Formula & Symmetry & System & Functional & Result & expt. \\
\hline
Heusler TiPd2Sn & Fm-3m & - & r²SCAN & lattice parameter a 6.418 Å & a = 6.335 Å (cubic MnCu2Al-type full Heusler, 300 K, powder XRD) \\
CoCrAs2 & Pmn21 & - & r²SCAN & lattice parameter a 3.674 Å; unit cell dimension b 5.267 Å; lattice parameter c 6.251 Å; density 7.160 g/cm^3; average nearest-neighbor distance 2.439 Å; shortest interatomic distance 2.436 Å & - \\
Hf4InTe8 & #166 & - & r²SCAN & lattice parameter a 8.020 Å; lattice parameter c 24.33 Å & - \\
barium diiodide & #157 & Se_I center (4-fold site), 1-in-18 replacement & r²SCAN & lattice parameter a 9.207 Å; lattice parameter c 5.239 Å; doped-site bond distance d_avg, averaged over the 4 nearest neighbours 3.286 Å; atomic volume change ΔΩ/Ω_0 -0.762 % & - \\
Mg2ZnO3 & #139 & H_O center (next to 2 Mg and 4 Zn), 1-in-15 replacement & r²SCAN & lattice parameter a 2.988 Å; lattice parameter c 12.87 Å; doped-site bond distance d_avg, averaged over the 6 nearest neighbours 2.150 Å; atomic volume change ΔΩ/Ω_0 1.520 % & - \\
MgCdZnO3 & #12 & - & HSE06 & lattice parameter a 13.78 Å; unit cell dimension b 3.089 Å; lattice parameter c 6.258 Å & - \\
GeSi11 & #157 & Sb_Si center (site 5 of 5), 1-in-66 replacement & r²SCAN & lattice parameter a 6.687 Å; lattice parameter c 6.354 Å; doped-site bond distance d_avg, averaged over the 4 nearest neighbours 2.576 Å; atomic volume change ΔΩ/Ω_0 0.725 % & - \\
Ge5Si & #155 & P_Si center, 1-in-8 replacement & r²SCAN & lattice parameter a 6.877 Å; lattice parameter c 19.61 Å; doped-site bond distance d_avg, averaged over the 4 nearest neighbours 2.406 Å; atomic volume change ΔΩ/Ω_0 0.192 % & - \\
Ag3PSe4 & #31 & - & r²SCAN & lattice parameter a 7.962 Å; unit cell dimension b 7.340 Å; lattice parameter c 6.675 Å; density 5.708 g/cm^3; average nearest-neighbor distance 2.375 Å; shortest interatomic distance 2.225 Å & - \\
NaLiNb2Te4 & #12 & - & r²SCAN & lattice parameter a 6.593 Å; unit cell dimension b 3.807 Å; lattice parameter c 15.39 Å; density 6.242 g/cm^3; average nearest-neighbor distance 2.872 Å; average distance between Nb and its 6 nearest neighbours 2.819 Å & - \\
Zr8CN7 & #123 & - & r²SCAN & lattice parameter a 4.601 Å; lattice parameter c 9.210 Å & - \\
monoclinic Cu2SiS3 & Cc & Cr substituting for Cu (site 1 of 2), 25% Cr & HSE06 & lattice parameter a 6.411 Å; unit cell dimension b 11.43 Å; lattice parameter c 6.285 Å; doped-site bond distance d_avg, averaged over the 4 nearest neighbours 2.454 Å; atomic volume change ΔΩ/Ω_0 3.377 % & - \\
Nb4VRu & P4/mmm & Pt substituting for Ru, 1 in 4 & r²SCAN & lattice parameter a 3.219 Å; lattice parameter c 9.606 Å; doped-site bond distance d_avg, averaged over the 8 nearest neighbours 2.794 Å; atomic volume change ΔΩ/Ω_0 0.665 % & - \\
Mg5Hf3 & #123 & Pb_Mg center (site 3 of 3), 1-in-20 replacement & r²SCAN & lattice parameter a 3.100 Å; lattice parameter c 18.68 Å; doped-site bond distance d_avg, averaged over the 12 nearest neighbours 3.201 Å; atomic volume change ΔΩ/Ω_0 0.485 % & - \\
Cu2HgSnTe4 & I-42m & Mn substituting for Sn, 1 in 4 & r²SCAN & lattice parameter a 6.216 Å; lattice parameter c 12.35 Å; doped-site bond distance d_avg, averaged over the 4 nearest neighbours 2.682 Å; atomic volume change ΔΩ/Ω_0 -1.531 % & - \\
SrCuP & #194 & As_P center, 1-in-8 replacement & r²SCAN & lattice parameter a 4.124 Å; lattice parameter c 8.526 Å; doped-site bond distance d_avg, averaged over the 3 nearest neighbours 2.459 Å; atomic volume change ΔΩ/Ω_0 0.976 % & - \\
Pd7GaAs2 & #139 & Pb_Ga center, 1-in-5 replacement & r²SCAN & lattice parameter a 3.983 Å; lattice parameter c 20.24 Å; doped-site bond distance d_avg, averaged over the 12 nearest neighbours 2.865 Å; atomic volume change ΔΩ/Ω_0 1.191 % & - \\
YSc4In2N7 & #12 & Lu_Sc center (site 1 of 2), Lu doping level: 12.5% & HSE06 & lattice parameter a 10.70 Å; unit cell dimension b 3.271 Å; lattice parameter c 9.861 Å; doped-site bond distance d_avg, averaged over the 6 nearest neighbours 2.323 Å; atomic volume change ΔΩ/Ω_0 1.286 % & - \\
Ir5Rh2Co7 & P3m1 & Pt substituting for Co (site 6 of 7), 4.76% Pt & r²SCAN & lattice parameter a 2.667 Å; lattice parameter c 29.31 Å; doped-site bond distance d_avg, averaged over the 12 nearest neighbours 2.633 Å; atomic volume change ΔΩ/Ω_0 0.822 % & - \\
Ba2SH2 & #164 & Se_S center, 1-in-6 replacement & HSE06 & lattice parameter a 4.515 Å; lattice parameter c 7.346 Å; doped-site bond distance d_avg, averaged over the 6 nearest neighbours 3.245 Å; atomic volume change ΔΩ/Ω_0 0.944 % & - \\
InGa2Al2P5 & #119 & Sn_Ga center, 1-in-6 replacement & r²SCAN & lattice parameter a 3.954 Å; lattice parameter c 27.92 Å; doped-site bond distance d_avg, averaged over the 4 nearest neighbours 2.562 Å; atomic volume change ΔΩ/Ω_0 1.977 % & - \\
Mg4NiZn & #69 & Au_Mg center (site 2 of 2), 1-in-16 replacement & PBEsol & lattice parameter a 8.980 Å; unit cell dimension b 8.948 Å; lattice parameter c 10.72 Å; doped-site bond distance d_avg, averaged over the 13 nearest neighbours 2.976 Å; atomic volume change ΔΩ/Ω_0 -1.784 % & - \\
Ba5Ca & #123 & - & r²SCAN & lattice parameter a 5.052 Å; lattice parameter c 14.38 Å; density 3.288 g/cm^3; average nearest-neighbor distance 4.273 Å; shortest interatomic distance 4.184 Å & - \\
SrPd4Bi2 & I4/mcm & - & r²SCAN & lattice parameter a 8.372 Å; lattice parameter c 8.710 Å & - \\